DFT results

Te substituting for Se (site 2 of 2) in Cd5Zn5S8Se2 (space group Cm) (1 in 4) was studied in LDA, where its calculated largest gap near EF equals 0.610 eV and its calculated highest occupied to lowest unoccupied eigenvalue gap equals 0.610 eV.

SnK2Se3 (space group P-1, triclinic) was studied in mBEEF, where its calculated largest gap near EF equals 2.312 eV and its calculated highest occupied to lowest unoccupied eigenvalue gap equals 2.312 eV.

Ga5NaS9 (space group P1, triclinic) (close dopant pair) was studied in DD-PBE0, where its calculated largest gap near EF equals 2.219 eV and its calculated highest occupied to lowest unoccupied eigenvalue gap equals 2.219 eV.

Au substituting for Si in chalcopyrite MgSiAs2 (space group I-42d) (25% Au) was studied in HLE17, where its calculated largest gap near EF equals 0.580 eV and its calculated highest occupied to lowest unoccupied eigenvalue gap equals 0.000 eV. Experimentally, undoped MgSiAs2 (I-42d) has an optical gap of 1.83 eV (at an unstated temperature).

Within r2SCAN, Bi substituting for Se (site 1 of 3) in La3CuSnSe7 (space group P63) (1 in 14) is found to have a calculated largest gap near EF of 1.185 eV and a calculated highest occupied to lowest unoccupied eigenvalue gap of 0.000 eV.

Within r²SCAN+rVV10, SnS2 (space group I41/amd) is found to have a calculated largest gap near EF of 1.451 eV and a calculated highest occupied to lowest unoccupied eigenvalue gap of 1.451 eV. When SnS2 (P-3m1) is measured, the band gap is 2.22 eV (single crystal, n-type, grown by chlorine vapor transport).

Within HSE06, substitutional Ge on the As site in a sheet of AsP (25% Ge doping) (remark: doubtful) is found to have a calculated largest gap near EF of 0.811 eV, a total spin magnetic moment of the cell of 0.500 μ_B and a largest on-site spin moment of 0.119 μ_B.

Substitutional Br on the Te site (site 10 of 10) in Ge2Bi2Te5 (space group P1, triclinic) (substitution level 1/20) was studied in HSE06, where its calculated largest gap near EF equals 0.480 eV and its calculated highest occupied to lowest unoccupied eigenvalue gap equals 0.000 eV.

Within PBEsol+D3(BJ), a neutral Si self-interstitial in ZnSiN2 (space group R3m, rhombohedral) (28-atom supercell) is found to have a calculated largest gap near EF of 1.358 eV and a calculated highest occupied to lowest unoccupied eigenvalue gap of 1.358 eV.

A neutral Sb-site vacancy (site 2 of 2) in Al3PAsSb (space group C222, orthorhombic) (72-atom supercell) was studied in HSE06, where its calculated largest gap near EF equals 1.444 eV and its calculated highest occupied to lowest unoccupied eigenvalue gap equals 0.000 eV.

Within HSE06, substitutional Si on the Sn site in cubic SnBaO3 (space group Pm-3m, cubic) (substitution level 1/8) is found to have a calculated largest gap near EF of 2.267 eV and a calculated highest occupied to lowest unoccupied eigenvalue gap of 2.267 eV. Experiment gives undoped SnBaO3 (perovskite, Pm-3m) a band gap of 3.1 eV.

Substitutional Sn on the Si site in SiS2 (space group P2_1/c, monoclinic) (substitution level 1/12) was studied in HSE06+D3(BJ), where its calculated largest gap near EF equals 3.771 eV and its calculated highest occupied to lowest unoccupied eigenvalue gap equals 3.771 eV.